First-principles data

According to r²SCAN, rhombohedral Co1 Ni2 Pt1 [R-3m] has a total magnetic moment per atom of 0.9 μB/atom.
According to PET-MAD-S 1.6 (machine-learned potential), monoclinic Ge1 Si7 [Cm] (1.5 GPa) (remark: without LO-TO splitting) has a highest-frequency Γ mode without LO–TO splitting of 513 cm^-1.
At the WC level, cubic perovskite SrRuO3 shows a density of states within about 0.2 eV of the Fermi energy of 0.561 states/eV per atom, a spin polarization near EF of 6.54 % and a largest single-site spin moment (m_max) of 0.980 Bohr magnetons. When SrRuO3 (Pnma) is measured, the ordered moment is 1.4 μB (for Ru, neutron powder diffraction).
According to PET-OMAD-S (machine-learned potential), monoclinic Cu7 In3 [C2] (ε_[010] = +2%, uniaxial) has a strain energy Es of 1.331 meV per atom and a uniaxial stress σ (positive in tension) of 1.577 GPa.
According to revPBE, TaMoO4 [Cmmm] (remark: doubtful: the cell isn't fully relaxed) has a mean atomic volume of 12 Å³/atom.
At the PBE+D3(BJ) level, Mg [Im-3m] shows a density of states within about 0.2 eV of the Fermi energy of 0.409 states/eV per atom, an elastic constant C11 of 39.52 GPa, an elastic constant C12 of 39.59 GPa and an elastic constant C44 of 35.85 GPa.
According to GGA-PBE, zinc-blende ScN has a unit cell dimension a of 4.886 Å, a mass density of 3.357 g/cm^3 and a mean nearest-neighbour (NN) spacing of 2.116 Å. When ScN (cubic, Fm-3m) is measured, the density is 4.21 g/cm³ (theoretical (fully dense) density).
At the SevenNet-0 (machine-learned potential) level, trigonal Cd1 O2 Zn1 [P3m1] (biaxially strained by -1% in the (0001) plane) shows a mean atomic volume of 14 Å³/atom.
At the WC level, a 2D sheet of Bi2 Mn1 Te4 shows a total magnetic moment per atom of 0.7 μB/atom.
At the SCAN level, monoclinic Cl2 Se3 [P21/c] (ε_[100] = -1.2%, uniaxial) shows an electron effective mass m* of 0.85 m₀.
According to MACE-MPA-0+D3(BJ) (machine-learned potential), 2H-WSe2 (ε_[1-100] = +0.8%, uniaxial) has a softest optical mode frequency at q = 0 (negative if unstable) of 21.57 cm^-1.
According to HSE06@PBE, monoclinic Ge1 O8 Si3 [C2/m] (biaxially strained by +1% in the (010) plane) has a calculated band gap of 5.9 eV.
At the vdW-DF level, orthorhombic N3 Nb1 Ti2 [Pmmm] (strained +0.75% in shear between [001] and [010]) shows a density of states within about 0.4 eV of the Fermi energy of 0.451 states/eV per atom.
According to PBE+D3(BJ), W2Mo2Se7Te [Pm] (+2% biaxial strain in the (001) plane) has a maximum first-shell Mo–neighbour separation r_max of 2.550 Å and an ε⊥ (normal to the (001) plane) of -0.813 %.
At the GGA-PBE level, orthorhombic Se4 Ta1 Y1 [Cmc21] (1.5 GPa) shows a density of states within about 0.4 eV of the Fermi energy of 0.267 states/eV per atom.
At the GGA-PBE level, pyrite-type SnO2 (biaxially strained by +1% in the (111) plane) shows a mean atomic volume of 12 Å³/atom. In experiments on unstrained SnO2 (P42/mnm), the volume is 11.91 Å³/atom (diffraction).
According to GGA-PBE, monoclinic Al1 In1 Sb2 [Cm] (uniaxial [001] strain of +2%, laterally clamped) has an electron effective mass m* of 0.03 m₀.
At the GGA-PBEsol level, WMoGe2Si2 [C2/m] shows a density of states within about 0.2 eV of the Fermi energy of 0.138 states/eV per atom.
At the GFN1-xTB (tight binding) level, orthorhombic B4 N3 P1 [Pmm2] shows a mean atomic volume of 10 Å³/atom.
At the rev-vdW-DF2 level, WZr3SeTe7 [Pm] shows a mean atomic volume of 28 Å³/atom.
According to LDA, rhombohedral Cd2 S1 Se3 Sn2 [R3m] has a unit cell dimension a of 4.057 Å, a c of 38.93 Å, a mass density of 6.565 g/cm^3, a mean nearest-neighbour (NN) spacing of 2.806 Å, a minimum first-shell coordination distance d_min of Cd of 2.727 Å and a maximum first-shell Cd–neighbour separation r_max of 2.814 Å.
At the r²SCAN level, delafossite ScAgO2 [R-3m] shows a mean atomic volume of 14 Å³/atom.
At the PET-OMat-S+D3(BJ) (machine-learned potential) level, gamma-InSe [R3m] shows a softest optical mode frequency at q = 0 (negative if unstable) of 39.26 cm^-1.
According to GFN1-xTB (tight binding), rhombohedral C8 Si7 Sn1 [R3m] (ε_[11-20] = -1%, uniaxial) (remark: doubtful) has an electron effective mass m* of 0.74 m₀.
According to GGA-PBE, rhombohedral Al1 In2 N7 Sc4 [R3m] (ε_[0001] = -1.5%, uniaxial) has a strain energy Es of 3.023 meV per atom and a uniaxial stress σ (positive in tension) of -5.396 GPa.
According to r²SCAN, rhombohedral Cd2 Se1 Te1 [R3m] has a total energy with respect to the P3m1 structure of -1.30 meV per atom.
According to r²SCAN, TaVMoC2 [R3m] (+4.5% uniaxial strain along [1-100]) has a unit cell dimension a of 3.146 Å, a c of 21.05 Å, a mass density of 9.956 g/cm^3, a mean nearest-neighbour (NN) spacing of 2.114 Å, a minimum first-shell coordination distance d_min of V of 2.135 Å and a maximum first-shell V–neighbour separation r_max of 2.200 Å.
According to rSCAN, cubic In1 S1 [Pm-3m] (remark: doubtful: it includes the strain energy of another functional's geometry) has a total energy with respect to the I4/mcm structure of 340.3 meV per atom.
At the GGA-PBEsol level, cubic Al1 Ir1 [Pm-3m] (in the NiAl lattice) shows a calculated band gap of 0.0 eV.
According to HSE06@PBE, double perovskite LiLa2RuO6 has a total magnetic moment per atom of 0.3 μB/atom.
According to rSCAN, tetragonal Nb1 O4 Sc1 [P-4m2] (remark: doubtful) has an electron effective mass m* of 0.68 m₀.
At the LDA level, InAl5N6 [P3m1] (at 5 GPa) shows a calculated smallest direct gap of 1.522 eV.